Computed values

At the DFT-PBEsol level, Fe3GeO4 in I-42m (at 6 GPa) (remark: not the ground state) shows a magnetization M of 1.50 μB per atom.

According to DFT-r2SCAN, Zr$_{2}$TaSiGe in #26 has a DOS near E$_{F}$ (about ±0.4 eV) of 0.450 states/eV per atom.

According to SevenNet-0 (machine-learned potential), CoW$_{6}$Ta in #123 has a C$_{44}$ of 40.63 GPa, a Poisson's ratio ν$_{H}$ in the Hill approximation of 0.436, a longitudinal sound velocity v$_{l}$ (polycrystalline) of 4.365 km/s, a transverse sound velocity v$_{t}$ of the polycrystalline aggregate of 1.473 km/s and a Debye characteristic temperature from elastic data of 198.7 K.

At the DFT-r2SCAN level, NiFeRh$_{2}$Zr$_{8}$ in #90 ((001) plane strained biaxially by -0.75%) shows an out-of-plane strain normal to (001) of 0.754 %.

At the PET-OMat-S (machine-learned potential) level, Cd$_{6}$S$_{5}$Te in #146 shows a C$_{44}$ of 13.98 GPa, a Poisson's ratio ν$_{H}$ in the Hill approximation of 0.352, a longitudinal sound velocity v$_{l}$ (polycrystalline) of 3.829 km/s, a transverse sound velocity v$_{t}$ of the polycrystalline aggregate of 1.831 km/s and a Debye characteristic temperature from elastic data of 202.7 K.

According to GW (G₀W₀@HSE06), SnMg$_{2}$S$_{4}$ in #36 has a computed direct gap E$_{g}$,dir of 2.571 eV. As measured, SnMg2S4 (orthorhombic, Pnma) has a band gap of 2.05 eV (approximate).

At the MACE-MPA-0 (machine-learned potential) level, BaSr2O3 in Immm (Imm2 order) shows an atomic volume of 19.0 Å³ per atom.

According to DFT-r2SCAN, Mg5In in Amm2 has a formation energy of -0.04 eV/atom.

At the DFT-HSE06 level, OsCsF$_{6}$ in #166 (-0.5% uniaxial deformation along [1$\bar{1}$00]) shows a mean transverse normal strain of 0.171 %.

At the SevenNet-0 (machine-learned potential) level, GaInAg$_{2}$Se$_{4}$ in #164 (remark: without LO-TO splitting) shows a maximum zone-center phonon frequency (no LO-TO splitting) of 251 cm^-1.

According to DFT-HSE06, KBe2F5 in C2 (+0.5% uniaxial strain along [001]) has an atomic volume of 13.8 Å³ per atom.

According to MEAM (force field), MnFe$_{2}$ in #164 has a C$_{44}$ of 62.99 GPa, a Poisson's ratio ν$_{H}$ in the Hill approximation of 0.277, a longitudinal sound velocity v$_{l}$ (polycrystalline) of 5.685 km/s, a transverse sound velocity v$_{t}$ of the polycrystalline aggregate of 3.159 km/s and a Debye characteristic temperature from elastic data of 458.6 K.

According to DFT-r2SCAN, Ti$_{8}$SiGeC$_{4}$S$_{2}$ in #44 has an atomic volume of 12.8 Å³ per atom.

At the DFT-HSE06 level, CuLuO$_{2}$ in #166 shows a formation energy of -2.53 eV/atom.

At the DFT-HSE06 level, Ga$_{3}$Zn$_{3}$Au$_{2}$ in #155 shows a formation energy of -0.15 eV/atom.

At the DFT-r2SCAN level, FeCo$_{2}$Si in #225 (+1.5% uniaxial deformation along [111]) shows a DOS near E$_{F}$ (about ±0.2 eV) of 0.147 states/eV per atom, an electron spin polarization in an energy window around E$_{F}$ of 84.59 % and a maximum site-projected spin moment of 3.188 Bohr magnetons. Experiment gives unstrained FeCo2Si (L2_1 full Heusler, Fm-3m) an ordered moment of 2.6 μB (for Fe, 300 K, XMCD at L2).

According to SCAN, Ga$_{3}$Fe$_{13}$ in #38 (pressurized to 10 GPa) has a magnetization M of 2.04 μB per atom.

According to SevenNet-0 (machine-learned potential), KCl has a G$_{H}$ of 6.65 GPa, an isotropic Young's modulus in the Voigt–Reuss–Hill (VRH) scheme of 17.08 GPa, a C$_{11}$ of 32.36 GPa, a C$_{12}$ of 3.67 GPa, a C$_{44}$ of 3.74 GPa and a Poisson's ratio ν$_{H}$ in the Hill approximation of 0.285. Experiment gives KCl (Fm-3m) a shear modulus of 9.4 GPa (sylvite, single crystal, 298 K), a Young's modulus of 24 GPa (298 K, forged single crystal), a C11 of 40.95 GPa (sylvite, single crystal, 298 K), a C12 of 7.05 GPa (sylvite, single crystal, 298 K), a C44 of 6.3 GPa (NaCl type, single crystal, 298 K) and a Poisson's ratio of 0.277 (isotropic average of measured elastic constants).

According to DFT-PBEsol, RuNi2Pt2Pd in I4mm has a formation energy of 0.00 eV/atom.

According to MACE-MPA-0 (machine-learned potential), CuAgPtFe in #119 has a B$_{0}$ of 159 GPa.

At the PBEsol+SOC level, Al$_{4}$AuGdGe$_{2}$ in #166 shows a DOS near E$_{F}$ (about ±0.2 eV) of 0.415 states/eV per atom, a maximum site-projected spin moment of 6.713 Bohr magnetons and a largest absolute orbital contribution to an atom's magnetic moment of 0.138 Bohr magnetons.

At the PET-MAD-S 1.6 (machine-learned potential) level, Pd$_{4}$SrO$_{8}$ in #166 ((0001) plane strained biaxially by -1.5%) shows an atomic volume of 14.4 Å³ per atom.

At the DFT-r2SCAN level, BiMgKI$_{6}$ in #149 (pressurized to 3 GPa) shows an average electron effective mass of 0.69 m_e.

At the DFT-PBEsol level, AlW$_{4}$Ti$_{5}$ in #123 shows a C$_{33}$ of 235.4 GPa, a C$_{44}$ of 46.57 GPa, a Poisson's ratio ν$_{H}$ in the Hill approximation of 0.369, a longitudinal sound velocity v$_{l}$ (polycrystalline) of 4.807 km/s, a transverse sound velocity v$_{t}$ of the polycrystalline aggregate of 2.192 km/s and a Debye characteristic temperature from elastic data of 294.3 K.